C2H6Cl5TaTe (Cmc21), pressure: 3 GPa by r2SCAN+rVV10 (remark: doubtful) -> electron effective mass m* 3.04 m_e
Ba3O9Sc4 (R-3), biaxial ε∥ = -2%, (0001) plane by PET-MAD-S 1.6+D3(BJ) (machine-learned potential) -> volume per atom 13.8 Å³ per atom
Li2CrBr4 (C2/m), on the lattice of Li2CrCl4 by r²SCAN -> maximum local spin moment 3.744 Bohr magnetons
AgMo4Ru5 (C2/m) by PET-MAD-S 1.6 (machine-learned potential) -> formation energy 0.19 eV atom⁻¹
Fe3CoS6 (R-3) by N12 -> formation energy -0.38 eV atom⁻¹
C6H14N4O4Se2 (P-1) by rVV10 -> lowest Γ-point phonon frequency excluding acoustic modes (imaginary reported as negative) 48.41 1/cm
ScSe5 (Cmcm) by r2SCAN+D3(BJ) -> volume per atom 25.7 Å³ per atom
Ni5Pd3 (Cmmm) by r²SCAN -> N(E) within ~0.2 eV of EF 1.273 states/eV per atom, spin polarization around the Fermi energy -78.93 %, maximum local spin moment 0.903 Bohr magnetons
KNaZnCdSbAs (P3m1) by LDA -> calculated band gap 0.15 eV
La2LiO6Ru (C2/m) by HSE06 -> magnetic moment per atom 0.30 Bohr magnetons per atom
rocksalt strontium monoxide by revTPSS -> calculated Eg (direct) 3.380 eV [measured: smallest direct gap = 5.79 eV (NaCl structure, 2 K, at X)]
CdGeO4Zn2 (P2/m) by PBEsol -> formation energy -1.08 eV atom⁻¹
ScTe (scandium monotelluride) (P63/mmc), biaxial ε∥ = +1.5%, (10-10) plane by HSE06 -> N(E) within ~0.2 eV of EF 0.438 states/eV per atom, energy difference ΔE with respect to the unstrained lattice 3.760 meV per atom, half-trace of the in-plane stress tensor (compression negative) 1.586 GPa
GeOSe (P31) by GLLB-SC -> direction-averaged hole mass mh (harmonic mean) 1.086 m_e
Ni7Zn3 (C2/m), spins alternating (010) planes by HSE06 (remark: doubtful: it includes the strain energy of another functional's geometry) -> energy with respect to the ferromagnetically initialized state 5.70 meV per Ni atom
GdRbTe2 (R-3m), in the unit cell of RbCeTe2 by M05-2X -> calculated band gap 4.19 eV
Co5Ga2Mn (I4/mmm), biaxial ε∥ = -2%, (110) plane by PBEsol+DMFT -> calculated band gap 0.00 eV
GaLiS4Zn2 (I-42m), biaxial ε∥ = -0.8%, (100) plane by r²SCAN -> energy difference ΔE with respect to the unstrained lattice 0.695 meV per atom, half-trace of the in-plane stress tensor (compression negative) -0.687 GPa
Ni3AgSn2Sb (Cm), +3% biaxial strain in the (100) plane by TASK -> calculated band gap 0.00 eV
BiCd2InO6 (R3) by r²SCAN -> electron effective mass m* 0.14 m_e
MoSe4Ta2 (C2/m) by PET-OMat-S (machine-learned potential) (remark: without LO-TO splitting) -> highest phonon wavenumber at q = 0 (without LO–TO splitting) 251 1/cm
GeO6Si2 (C222), biaxial ε∥ = +0.8%, (001) plane by r²SCAN -> volume per atom 14.6 Å³ per atom
AlCoFe (P63/mmc) by EV93 -> N(E) within ~0.2 eV of EF 0.750 states/eV per atom, spin polarization around the Fermi energy -44.65 %, maximum local spin moment 2.435 Bohr magnetons
Cd2SSeTe2Zn2 (Amm2), (001) biaxial strain, ε∥ = -2.4%, ε⊥ = 0 by PBEsol+D3(BJ) -> direction-averaged hole mass mh (harmonic mean) 0.196 m_e
PtRhV4 (F-43m), biaxial ε∥ = +3.6%, (001) plane by LDA -> N(E) within ~0.2 eV of EF 0.964 states/eV per atom
MgCeRu2P2 (P-3m1) by N12 -> volume per atom 15.9 Å³ per atom
orthorhombic diiron nitride by SCAN -> magnetic moment per atom 1.27 Bohr magnetons per atom [measured: saturation moment per atom = 0.033 μB (ζ, 0 K)]
urea (CH4N2O) by TASK -> calculated band gap 7.16 eV [measured: optical gap = 6.18 eV (optical data)]
Pt2Se6Zr (C2/m), biaxial ε∥ = +1.2%, (001) plane by TM -> electron effective mass m* 0.66 m_e
Fe5GeNi6 (C2/m) by MACE-MPA-0 (machine-learned potential) (remark: without LO-TO splitting) -> highest phonon wavenumber at q = 0 (without LO–TO splitting) 253 1/cm
MgTi4Ag2Zn (R-3m) by r2SCAN+D3(BJ) -> volume per atom 16.9 Å³ per atom
C6Sc8Zr (R-3), pressure: 1.5 GPa by r²SCAN -> a-axis lattice constant 5.778 Å, length of lattice vector c 25.02 Å, mass per unit volume 3.601 g/cm^3, average nearest-neighbor distance ⟨dNN⟩ 2.243 Å, average distance from the C site to its 6 nearest neighbors 2.304 Å